We ran GGA-PBE on Li4Zn3O5 (I-4m2, #119) and found that its enthalpy of formation is -1.6 eV per atom.

We ran r²SCAN+rVV10 on InAlCl4 (P21/c) and found that its average volume per atom is 28 Å³/atom. In the lab, InAlCl4 (Pnma) shows a volume of 29.78 Å³/atom (298 K, diffraction).

We ran r²SCAN+U on Sr2CrRuO6 (P4/mmm, #123) and found that its ρ is 5.97 g/cm^3 and its decomposition energy (negative if stable) is 28 meV atom⁻¹.

We ran HSE on Rb2TlInF6 (Fm-3m, #225) and found that its average volume per atom is 21 Å³/atom.

When HfIrBe (Pnma) is calculated with r²SCAN, the ρ is 14.52 g/cm^3, the cohesive energy Ec is 6.59 eV per atom and the DOS at EF is 0.51 per eV per atom.

When A-type Nd2O3 is calculated with r²SCAN+rVV10, the average volume per atom is 15 Å³/atom. Experiment gives Nd2O3 (P321) a volume of 15.35 Å³/atom (diffraction).

We ran r²SCAN+rVV10 on Rb2MgBr4 (I4/mmm, #139) and found that its shear modulus is 9 GPa and its modulus of elasticity in tension is 23 GPa.

We ran r²SCAN+U on FeAlO3 (R-3, #148) and found that its ρ is 4.63 g/cm^3 and its decomposition energy (negative if stable) is 37 meV atom⁻¹.

We ran r²SCAN on LaNi4Cu (P-6m2, #187) and found that its site magnetic moment (max.) is 0.34 μB, its magnetization is 0.14 T, its unsigned degree of spin polarisation at EF is 55 % and its FM stabilisation energy against the most favourable competing order is 13 meV per magnetic atom.

When Cs2ZnBrCl3 (P212121, #19) is calculated with HSEsol, the calculated Eg is 5.7 eV.

We ran HSE on LiLuOF2 (P21/m, #11) and found that its calculated Eg is 6.5 eV.

We ran r²SCAN+rVV10 on LiAuS (Fddd, #70) and found that its ρ is 7.01 g/cm^3, its decomposition energy (negative if stable) is -3 meV atom⁻¹ and its cohesive energy Ec is 3.63 eV per atom.

We ran HSE on Cu3BS3 (R-3, #148) and found that its net spin moment is 0.0 μ_B/atom.

We ran HSE on RbClO3 (R3m) and found that its calculated Eg is 6.9 eV.

We ran HSE on Ag2F5 (C2/m, #12) and found that its calculated smallest direct gap is 1.59 eV.

We ran r²SCAN on Sc5Hf5Co2Ni7 (P1, #1) and found that its net spin moment is 0.1 μ_B/atom.

We ran r²SCAN on NaBiF4 (P3, #143) and found that its calculated Eg is 5.5 eV.

We ran an optimally tuned hybrid with spin-orbit coupling on elpasolite Cs2NaYF6 (Fm-3m) and found that its calculated Eg is 12.2 eV.

When TiGeSi (Cmcm) is calculated with GGA-PBE, the ρ is 5.35 g/cm^3, the decomposition energy (negative if stable) is 29 meV atom⁻¹, the cohesive energy Ec is 5.01 eV per atom and the DOS at EF is 0.26 per eV per atom.

We ran r²SCAN on Fe2CoPdN (Pmma, #51) and found that its calculated Eg is 0.0 eV.

When NbP2 (C2/m, #12) is calculated with r²SCAN, the average volume per atom is 16 Å³/atom.

When Sr4Fe2Al2O11 (Cmmm, #65) is calculated with r²SCAN+U, the average volume per atom is 12 Å³/atom.

We ran r²SCAN+U on Mn3GeO6 (R3, #146) and found that its enthalpy of formation is -2.0 eV per atom.

We ran r²SCAN on YMg2Co2 (Cmcm, #63) and found that its enthalpy of formation is -0.1 eV per atom.

When CaFeO2Br (Cmcm, #63) is calculated with r²SCAN linear response, the Curie-Weiss temperature from linear response is -1008 K.

When Na2Li4S3 (P4/nmm, #129) is calculated with r²SCAN+rVV10, the average volume per atom is 17 Å³/atom.

When Ba2ZnSe3 (Pnma, #62) is calculated with HSEsol, the average volume per atom is 29 Å³/atom.

When TmBr3 (R-3, #148) is calculated with GGA-PBE (remark: 4f moments left out), the net spin moment is 0.0 μ_B/atom.

We ran HSE on CsNaIBr (P4/nmm, #129) and found that its net spin moment is 0.0 μ_B/atom.

When KAg2MoF6 (R-3) is calculated with r²SCAN+U, the ρ is 4.71 g/cm^3.

When CrWF6 (Fm-3m, #225) is calculated with r²SCAN, the site magnetic moment (max.) is 2.28 μB, the magnetization is 0.00 T and the FM stabilisation energy against the most favourable competing order is -181 meV per magnetic atom.

We ran r²SCAN on Li3AsSe4 (P-43m, #215) and found that its calculated Eg is 0.4 eV.